{"formula": "AlTiO3", "sg": "Pm-3m", "case": "at 4 GPa", "xc": "SevenNet-l3i5 (machine-learned potential)", "V/N [A^3/atom]": 11}
{"formula": "Fe3Si", "sg": "Pm-3n", "xc": "MACE-MPA-0 (machine-learned potential)", "V/N [A^3/atom]": 11, "experimental value": "Fe3Si (Fm-3m): volume 11.24 Å³/atom (diffraction)"}
{"formula": "Pb3ZrTi2O9", "sg": "P4mm, no. 99", "xc": "GGA-PBE", "V/N [A^3/atom]": 14}
{"formula": "Si2GeSn", "sg": "R3m", "xc": "CHGNet 0.3.0 (machine-learned potential)", "remark": "doubtful: it relaxed to a cell whose proportions differ from the given one's by over 8%", "V/N [A^3/atom]": 25}
{"formula": "GaP", "sg": "R-3m, no. 166", "xc": "PBE+D4", "V/N [A^3/atom]": 20, "experimental value": "GaP (F-43m): volume 20.24 Å³/atom (diffraction)"}
{"formula": "CrPtS4", "sg": "P2/m, no. 10", "case": "+1% biaxial strain in the (100) plane", "xc": "rVV10", "V/N [A^3/atom]": 19}
{"formula": "AuGaTe2", "sg": "P4/nmm, no. 129", "xc": "SevenNet-l3i5 (machine-learned potential)", "V/N [A^3/atom]": 25}
{"formula": "La2MnAlO6", "sg": "P4/mmm, no. 123", "case": "at 5 GPa", "xc": "GGA-PBE", "V/N [A^3/atom]": 11}
{"formula": "CoCuGe2", "sg": "Pnnm, no. 58", "xc": "GGA-PBEsol", "V/N [A^3/atom]": 14}
{"formula": "Ge2Sb2Se5", "sg": "P-3m1, no. 164", "xc": "DFT-LDA", "V/N [A^3/atom]": 23}
{"formula": "NbSi6C7", "sg": "R3m, no. 160", "case": "-1% biaxial strain in the (0001) plane", "xc": "CHGNet 0.3.0 (machine-learned potential)", "V/N [A^3/atom]": 11}
{"formula": "SnGeSi2O8", "sg": "Immm, no. 71", "case": "at 9 GPa", "xc": "PET-OMAD-S (machine-learned potential)", "V/N [A^3/atom]": 9}
{"formula": "ScYN2", "sg": "P4/mmm, no. 123", "xc": "PET-MAD-S 1.6 (machine-learned potential)", "V/N [A^3/atom]": 13}
{"formula": "KBiRu2O6", "sg": "Imm2, no. 44", "case": "-3% uniaxial strain along [001]", "xc": "r2SCAN meta-GGA", "V/N [A^3/atom]": 12}
{"formula": "Sc5YN6", "sg": "C2/m, no. 12", "xc": "PET-MAD-S 1.6 (machine-learned potential)", "V/N [A^3/atom]": 12}
{"formula": "InBP2", "sg": "R3m", "xc": "PET-OMAD-S (machine-learned potential)", "V/N [A^3/atom]": 18}
{"formula": "InBi", "sg": "F-43m", "case": "+3% biaxial strain in the (110) plane", "xc": "GGA-PBEsol", "V/N [A^3/atom]": 39, "experimental value": "unstrained InBi (P4/nmm): volume 29.88 Å³/atom (diffraction)"}
{"formula": "EuPd2As2", "sg": "P4/mmm, no. 123", "xc": "PET-OMat-S (machine-learned potential)", "V/N [A^3/atom]": 20}
{"formula": "KGeAsBr2", "sg": "P-6m2, no. 187", "case": "at 1.5 GPa", "xc": "GGA-PBE", "V/N [A^3/atom]": 31}
{"formula": "fcc Co", "case": "-0.5% uniaxial strain along [110]", "xc": "GGA-PBEsol", "V/N [A^3/atom]": 10, "experimental value": "unstrained Co (Fm-3m): volume 11.13 Å³/atom (diffraction)"}
{"formula": "ZrO2", "sg": "P4_2/nmc, no. 137", "case": "at 5 GPa", "xc": "rigid-ion Morse (force field)", "remark": "doubtful: this method may have relaxed the cell to another structure than the given one", "V/N [A^3/atom]": 11, "experimental value": "ZrO2 (P42/nmc) at ambient pressure: volume 11.13 Å³/atom (diffraction)"}
{"formula": "antifluorite Be2Si", "xc": "DFT-LDA", "V/N [A^3/atom]": 12}
{"formula": "BaPtSi", "sg": "P2_13, no. 198", "xc": "GGA-PBE", "V/N [A^3/atom]": 25}
{"formula": "AuAlSe2", "sg": "P3m1", "xc": "GGA-PBEsol", "V/N [A^3/atom]": 25}